{"formula": "Sr2ZrHfO6", "sg": "Fm-3m", "xc": "HISS", "theoretical band gap [eV]": 5.92}
{"formula": "hexagonal C40 titanium disilicide", "case": "(10-10) plane strained biaxially by -2%", "xc": "PBEsol", "theoretical band gap [eV]": 0.00, "experiment": "unstrained TiSi2 (Fddd): band gap = 0 eV (a metal, no gap)"}
{"formula": "IrRu7 intermetallic", "sg": "Fm-3m", "xc": "PBEsol", "density of states within about 0.2 eV of the Fermi level [states/eV per atom]": 0.969}
{"formula": "Ga3Al3N5P", "sg": "Pmm2", "xc": "SevenNet-0 (machine-learned potential)", "remark": "without LO-TO splitting", "top optical phonon [cm-1]": 675}
{"formula": "scandium indium gallium nitride ScIn6GaN8", "sg": "P3m1", "xc": "SevenNet-0+D3(BJ) (machine-learned potential)", "energy of formation [eV/atom]": -0.30}
{"formula": "ZnVO3", "sg": "C2/c", "case": "spins alternating (001) planes", "xc": "PBEsol", "volume [Å³/atom]": 10.6}
{"formula": "CsCl-type InRh", "sg": "Pm-3m", "case": "ε_[111] = +1.5%, uniaxial", "xc": "r2SCAN", "lattice constant a [Å]": 3.216, "density [g/cm³]": 10.87, "mean distance to the nearest neighbour [Å]": 2.773, "shortest distance from Rh to its first shell of neighbours [Å]": 2.773, "longest distance from Rh to its first shell of neighbours [Å]": 2.821, "mean transverse strain [%]": -0.439, "experiment": "unstrained InRh (CsCl type (B2), Pm-3m): a = 3.2 Å"}
{"formula": "cesium magnesium arsenide Cs4MgAs2", "sg": "R-3m", "xc": "HSE06", "energy of formation [eV/atom]": -0.46}
{"formula": "ILi6O5P", "sg": "F-43m", "case": "(001) plane strained biaxially by +3%", "xc": "GLLB-SC", "mean electron mass [m_e]": 0.53}
{"formula": "LaCu2BiO2S2", "sg": "Cmm2", "xc": "PBEsol", "onset of strong absorption (10 per μm) [eV]": 1.971, "reflectance at 589 nm [%]": 37.09, "refractive index at 589 nm": 3.919, "extinction coefficient at 589 nm": 0.849, "refractive index at 193 nm": 2.229, "extinction coefficient at 193 nm": 2.251}
{"formula": "Sr2UCu2S5", "sg": "C2/m", "case": "+3% uniaxial strain along [001], other dimensions held", "xc": "LDA", "net moment [μB/atom]": 0.20}
{"formula": "MgS2Se2Zn3", "sg": "Pmm2", "xc": "HSE06", "theoretical band gap [eV]": 2.88}